Calculated properties

## monoclinic Pb$_2$MgGeSe$_2$S$_2$ [C2]
DFT (PBEsol) results
cell volume per atom: 23.3 Å³ per atom

## SrMnPdAs2 [I-4m2]
DFT (PBEsol) results
cell volume per atom: 19.5 Å³ per atom

## Nb2V4MoMn [Cmmm]
DFT (PBEsol) results
cell volume per atom: 14.0 Å³ per atom

## Al2BP3 [Imm2]
r2SCAN+D3(BJ) results
cell volume per atom: 17.1 Å³ per atom

## orthorhombic BeCd$_2$Te$_3$ [Cmc2$_1$]
HSE06 hybrid DFT results
cell volume per atom: 30.3 Å³ per atom

## rhombohedral FrYS$_2$ [R$\bar{3}$m]
HSE06 hybrid DFT results
cell volume per atom: 29.8 Å³ per atom

## monoclinic SrPb$_2$Te$_2$Se [C2/m]
r2SCAN meta-GGA results
cell volume per atom: 33.9 Å³ per atom

## rhombohedral SrCa$_2$In$_4$O$_9$ [R32]
HSE06 hybrid DFT results
cell volume per atom: 14.1 Å³ per atom

## rhombohedral Ru$_2$Co$_2$NiAl$_5$ [R$\bar{3}$m]
SevenNet-l3i5 (machine-learned potential) results
cell volume per atom: 12.5 Å³ per atom

## monoclinic BiSbS$_3$ [C2/m]
rev-vdW-DF2 results
cell volume per atom: 24.9 Å³ per atom

## W5Ta4 [I4/mmm]
EAM (force field) results
cell volume per atom: 16.7 Å³ per atom

## Cd2Hg2ZnS5 [Cm]
MACE-MPA-0 (machine-learned potential) results
cell volume per atom: 25.2 Å³ per atom

## orthorhombic Ca$_6$HfSe$_5$S$_3$ [Fmm2]
r2SCAN meta-GGA results
cell volume per atom: 26.2 Å³ per atom

## orthorhombic NaP (sodium monophosphide) [P2$_1$2$_1$2$_1$]
DFT (PBEsol) results
cell volume per atom: 21.1 Å³ per atom
measured: volume = 21.60 Å³/atom (diffraction)

## triclinic Zn$_3$Cd$_3$SnGe$_5$As$_{12}$ [P1]
MACE-MPA-0 (machine-learned potential) results
cell volume per atom: 25.4 Å³ per atom

## BaYTeSeH [Pmmm]
SG4 results
cell volume per atom: 27.9 Å³ per atom